Simulation summary

compound & symmetry & functional & remark & average volume per atom [Å³ per atom] & observed \\
\hline
Li2MnCoAs2 & #115 & GGA-PBE & doubtful & 15.2 & - \\
PbSn4Se5 & I4/mmm & PET-OMat-S (machine-learned potential) & - & 28.3 & - \\
calcium plumbate & #55 & PET-OMAD-S (machine-learned potential) & - & 13.7 & volume = 13.73 Å³/atom (diffraction) \\
Ge2SiN4 & P21/m & GGA-PBEsol & - & 11.9 & - \\
SbVSe4 & #10 & PBE+D3(BJ) & - & 22.5 & - \\
Mn2FeSn & #40 & GGA-PBEsol & - & 13.2 & - \\
CaCuP & #194 & PET-OMat-S (machine-learned potential) & - & 18.5 & - \\
ordered ZnS0.5Se0.5 & #156 & r2SCAN+D3(BJ) & - & 20.8 & - \\
NaLiTaNbO6 & #146 & MACE-MPA-0 (machine-learned potential) & - & 11.8 & - \\
Si4C & R3m & r²SCAN & - & 15.9 & - \\
InGaO3 & #155 & GGA-PBE & - & 11.6 & InGaO3 (P63/mmc): volume = 11.42 Å³/atom (diffraction) \\
ScInAlGaO6 & #146 & LAK & - & 10.7 & - \\
InGaNSb & #160 & GGA-PBEsol & - & 21.4 & - \\
Fe4CoPt5 & #123 & GGA-PBEsol & - & 13.3 & - \\
Ti2VC3 & Immm & GGA-PBE & - & 9.8 & - \\
rutile VO2 & P42/mnm & PET-OMat-S (machine-learned potential) & doubtful: it relaxed to a cell whose proportions differ from the given one's by over 8% & 10.3 & volume = 9.77 Å³/atom (diffraction) \\
ScCd3 & #194 & r²SCAN & - & 21.1 & volume = 21.05 Å³/atom (diffraction) \\
nickel tungstate & #13 & PET-OMat-S (machine-learned potential) & - & 11.2 & volume = 10.65 Å³/atom (diffraction) \\
ordered Sn0.25Si0.25Ge0.5 & #160 & MACE-MPA-0 (machine-learned potential) & - & 25.3 & - \\
Li9Al4 & #2 & GGA-PBEsol & - & 16.3 & Li9Al4 (C2/m): volume = 17.14 Å³/atom (diffraction) \\
ordered Ga0.75Al0.25N & #12 & PET-OMat-S (machine-learned potential) & - & 9.4 & - \\
GaAl2P2As & #44 & r2SCAN+D3(BJ) & - & 21.0 & - \\
ZnCd5S6 & P31m & GGA-PBE & - & 25.0 & - \\
MgHgZnTe3 & #44 & GGA-PBEsol & - & 31.9 & - \\